Simulation summary

Within AM05, ordered Sn2.5Ge0.5C2 (R3m, #160) (P = 5 GPa) is found to have a density of states within about 0.2 eV of the Fermi level of 0.170 states/eV per atom.
Within PET-MAD-S 1.6 (machine-learned potential), Hf3Ru3As2P (P-6, #174) is found to have a formation energy of -0.95 eV/atom.
Within LDA, SrAl4 (I4/mmm, #139) (under biaxial strain of +1.6% in the (100) plane, other dimensions fixed) is found to have a density of states within about 0.2 eV of the Fermi level of 0.269 states/eV per atom, an energy relative to the unstrained cell of 4.436 meV/atom and a mean in-plane stress, positive in tension of 2.167 GPa.
ordered Ge0.2Si0.8C (I-4m2, #119) was studied in AM05 (remark: doubtful: it includes the strain energy of another functional's geometry), where its formation energy equals -0.13 eV/atom.
Within PBEsol, CoCdB2 (Amm2) (at 7.5 GPa) is found to have a lattice constant a of 2.914 Å, a lattice constant b of 2.694 Å, a lattice constant c of 10.38 Å, a density of 7.862 g/cm³, a mean distance to the nearest neighbour of 1.996 Å and a shortest distance from Cd to its first shell of neighbours of 2.601 Å.
Y3Sc2InN6 (Cm) (+1.5% shear strain between [100] and [010]) was studied in RPBE (remark: doubtful), where its electron effective mass equals 0.34 m_e.
Within PBEsol, MgZrS3 (P1, #1) (remark: doubtful: it relaxed to a cell whose proportions differ from the given one's by over 8%) is found to have a volume of 21.3 Å³/atom.
Within GFN1-xTB (tight binding), Co2PtNiSi4 (Pm, #6) (remark: doubtful: it relaxed to a cell whose proportions differ from the given one's by over 8%) is found to have a volume of 13.6 Å³/atom.
Within PBE, half-Heusler hafnium nickel tin (uniaxial strain ε = -1.5% along [111]) (remark: doubtful: the gap is so narrow that the bands may be inverted) is found to have a hole mass (harmonic mean over directions) of 0.539 m_e.
Within r²SCAN, RuNiSi2 (P4/mmm, #123) (P = 6 GPa) is found to have a lowest optical phonon at the zone centre (negative if imaginary) of 134.2 cm⁻¹.
Within PET-OMat-S (machine-learned potential), Na3Ag2Cl5 (C2/m, #12) (uniaxial strain ε = -0.75% along [001]) is found to have an energy relative to the unstrained cell of 0.121 meV/atom and a uniaxial stress, positive in tension of -0.224 GPa.
moissanite-6H (silicon carbide) (uniaxial strain ε = +1% along [11-20]) was studied in AM05 (remark: doubtful: the k-points may have missed a band edge, or a crossing of bands), where its electron effective mass equals 0.49 m_e. As measured, unstrained SiC (6H, P63mc) has an electron mass of 0.61 m_e.
ordered Ge0.5Si2.5N4 (I-4, #82) ((110) plane strained biaxially by +2%) was studied in PBEsol, where its energy relative to the unstrained cell equals 12.42 meV/atom and its mean in-plane stress, positive in tension equals 9.971 GPa.
AgAl (P-6m2, #187) (uniaxial ε_[0001] = +2.4%, ε⊥ = 0) was studied in SevenNet-0 (machine-learned potential), where its lowest optical phonon at the zone centre (negative if imaginary) equals 99.26 cm⁻¹.
Se (selenium) (P3121, #152) was studied in r2SCAN+D4 (remark: doubtful: it relaxed to a cell whose proportions differ from the given one's by over 8%), where its volume equals 27.5 Å³/atom. When Se (P3121) is measured, the volume is 27.26 Å³/atom (diffraction).
rocksalt niobium mononitride (in the unit cell of ZrN) was studied in vdW-DF-cx (remark: without LO-TO splitting), where its highest zone-center phonon equals 243 cm-1.